DFT results

InAg4Li4 (I4/mmm, #139), (3 1 0) surface plane by r2SCAN meta-GGA -> specific surface energy 0.77 J m⁻²
KSbO3 (Fd-3m), (100) surface by r2SCAN+rVV10 -> ionization potential 6.26 eV
cubic zirconium monophosphide by r2SCAN+rVV10 -> magnetic moment per atom 0.00 μB/atom
La8Si8CO28 (P1, #1), NM calculation by r2SCAN meta-GGA -> formation energy -3.31 eV atom⁻¹
Hf2CN (R-3m) by OFR2 -> mass per unit volume 13.28 g/cm³, electronic DOS g(EF) 0.23 per eV per atom
beta-Zn2BaAs2 by r2SCAN meta-GGA -> magnetic moment per atom 0.00 μB/atom
InBiO2 (Imma, #74) by r2SCAN+rVV10 -> volume 18.4 Å³/atom
Sm3SbO3 (C2/m, #12) by r2SCAN meta-GGA -> volume 20.0 Å³/atom [observed: volume 19.74 Å³/atom (293 K, diffraction)]
Ni9La2Sb (Cmmm, #65), (1 1 0) surface plane by r2SCAN meta-GGA -> specific surface energy 1.67 J m⁻²
Bi4CsSe7 (C2/m, #12) by r2SCAN+rVV10 -> B0 23 GPa
In8Sc7BiSe16 (C2/m, #12) by r2SCAN meta-GGA -> volume 26.0 Å³/atom
AlGaMgO4 (P4_122, #91) by HSE06 hybrid DFT -> volume 9.6 Å³/atom